Simulation summary

formula, space group, case, functional, remark, volume [A^3/atom], observed
ordered Sc0.5Al0.25Ga0.25N, Cm, -, GGA-PBE, -, 10, -
RbNiSiO4, Pna21, -, PBE+U, -, 16, -
TaPtSe4, P2/m, at 3 GPa, PBE+D3(BJ), -, 20, -
ordered CdS0.5Se0.5, Cm, Cm atomic arrangement with 44% mixed pairs, Stillinger-Weber (force field), -, 26, -
ZnGe2HfO5, P3m1, -, rVV10, -, 15, -
ordered Ge0.5Si0.5O2, P321, (0001)-plane biaxial strain: -2%, rigid-ion Morse (force field), -, 18, -
ordered PdGe0.5Si0.5, P21, (001)-plane biaxial strain: -1.2%, PET-OMat-S (machine-learned potential), -, 16, -
Pb3HfTi2O9, P4mm, -, GGA-PBE, -, 14, -
tin telluride (SnTe), P63/mmc, starting from the wurtzite structure, r²SCAN, -, 40, SnTe (Fm-3m): volume 31.55 Å³/atom (diffraction)
rubidium copper chromium nitride (RbCuCrN2), P-4m2, -, PET-OMat-S (machine-learned potential), -, 16, -
Ag6SiCrO8, R3, -, GGA-PBE, -, 15, -
GeBi3SbS7, P3m1, -1% biaxial strain in the (0001) plane, DFT-LDA, -, 23, -
HfMoTiN3, P3m1, -, GGA-PBE, -, 11, -
ZrSiO4, Fmmm, -, rigid-ion Morse (force field), doubtful: it relaxed to a cell whose proportions differ from the given one's by over 8%, 25, ZrSiO4 (I41/amd): volume 10.94 Å³/atom (diffraction)
ordered Ga0.75Al0.25N, P3m1, -, PBEsol+D3, -, 11, -
CaZnSSe, P3m1, -, GGA-PBEsol, -, 26, -